Computed values

- K (Im-3m): PBE density of electronic states g(E) within roughly 0.2 eV on either side of the Fermi level 0.746 states/eV per atom, mean Fermi velocity ⟨vF⟩ 8.349 10⁵ m/s, free-carrier plasma energy averaged over all directions 4.176 eV, direction-averaged resistivity scaling figure of merit (ρ0λ) 22.28 10⁻¹⁶ Ω m²; vs lab value: plasma energy = 3.94 eV (from optical plasma edge, core polarisation neglected)
- monoclinic indium gallium nitride In2GaN3 (Cm), (010) biaxial strain, ε = -0.5%: GFN1-xTB (tight binding) V/N 16 Å³ per atom
- rhombohedral B5P3AsSb (R3m): r²SCAN crystallographic density Dx 4.285 g/cm3, nearest-neighbor distance averaged over all atoms 1.999 Å, lattice constant a 3.350 Å, lattice parameter c 41.11 Å, mean B-site bond distance (CN = 4) 2.055 Å
- Mo4SSeTe6 (Pm), +0.5% uniaxial strain along [010]: MACE-MPA-0+D3(BJ) (machine-learned potential) strain energy 0.166 meV atom⁻¹, uniaxial stress (tension positive) 0.456 GPa
- cubic CoPt intermetallic (Pm-3m): PBE density of electronic states g(E) within roughly 0.2 eV on either side of the Fermi level 1.627 states/eV per atom, mean Fermi velocity ⟨vF⟩ 2.450 10⁵ m/s, spin polarization P close to the Fermi level -86.60 %, highest spin moment of any atom 1.961 Bohr magnetons; vs lab value: CoPt (P4/mmm): ordered moment = 1.7 μB (powder, for Co, neutron diffraction)
- NaYCrO4 (Pbcm): PBE+U lattice constant a 12.00 Å, unit-cell edge length b 5.454 Å, lattice parameter c 5.281 Å
- TlNaCl2 (R-3m): PET-OMAD-S (machine-learned potential) lowest optical phonon frequency at Γ (imaginary shown as negative) 57.37 1/cm
- trigonal ordered W0.75Mo0.25S1.75Se0.25 (P3m1), -0.5% strain applied along the [1-100] axis: PBE+D3(BJ) V/N 18 Å³ per atom
- rhombohedral ordered In0.4Al0.6Sb (R3m): PW91 ΔHf -0.2 eV/atom
- Li2PbMgP2O8 (P-3): PBE modulus of rigidity (Hill average) 49.84 GPa, Hill Young's modulus EH 126.3 GPa, elastic tensor component C11 164.3 GPa, elastic tensor component C12 62.45 GPa, elastic tensor component C13 54.14 GPa
- ZrGeO4 (P4/nbm): PBE+U+D3(BJ)-ATM (remark: doubtful) mh* (harmonic average over directions) 2.568 m_0
- ScAgSe2 (P212121): PBEsol conduction-band effective mass 0.86 m_0
- rhombohedral ordered MnSe0.5Te0.5 (R-3m), [11-20]–[1-100] shear strain: +1.2%: PBE net magnetic moment μ 0.0 μB per atom
- trigonal HfSSe (P3m1): GW (G0W0@LDA) computed minimum direct band gap 2.250 eV
- rock-salt LaSb (Fm-3m): PBEsol bulk modulus 57 GPa; vs lab value: bulk modulus = 71.5 GPa (powder, high-pressure X-ray diffraction)
- rhombohedral ordered K3Ta0.5Nb0.5Se4 (R3): PBEsol computed minimum direct band gap 1.824 eV
- Bi3Te2Se (P3m1), -1.6% biaxial strain in the (0001) plane: PBE+D3(BJ) lattice constant a 4.284 Å, lattice parameter c 23.87 Å, crystallographic density Dx 8.414 g/cm3, nearest-neighbor distance averaged over all atoms 3.035 Å, shortest Bi–neighbor distance in the first coordination shell 2.891 Å, distance from bismuth to the furthest atom in its first coordination sphere 3.248 Å
- rhombohedral scandium indium aluminum oxide ScInAl2O6 (R3): PBEsol conduction-band effective mass 0.41 m_0
- Cd4S2SeTe (P3m1): PBEsol ΔHf -0.5 eV/atom
- cubic RuNiAl2 intermetallic (Fm-3m): PBEsol V/N 12 Å³ per atom
- hexagonal NbMoSe2Te2 (P-6m2), +2% biaxial (0001) strain at constant perpendicular cell length: optB88-vdW density of electronic states g(E) within roughly 0.2 eV on either side of the Fermi level 0.670 states/eV per atom, strain energy 9.965 meV atom⁻¹, direction-averaged in-plane stress σip (positive for tension) 3.007 GPa
- In3AlNSb3 (Pmm2), -0.5% biaxial strain in the (001) plane: PET-OMat-S (machine-learned potential) strain energy 0.278 meV atom⁻¹, direction-averaged in-plane stress σip (positive for tension) -0.309 GPa
- cubic perovskite cesium cadmium tribromide (Pm-3m): r²SCAN modulus of rigidity (Hill average) 14.21 GPa, Hill Young's modulus EH 36.70 GPa, elastic tensor component C11 52.64 GPa, elastic tensor component C12 17.66 GPa, elastic tensor component C44 12.36 GPa; vs lab value: CsCdBr3 (hexagonal, P63/mmc): shear modulus = 7.7 GPa (G66 component)
- trigonal BiTaS2Se2 (P3m1): PBE+D3(BJ) density of electronic states g(E) within roughly 0.2 eV on either side of the Fermi level 0.706 states/eV per atom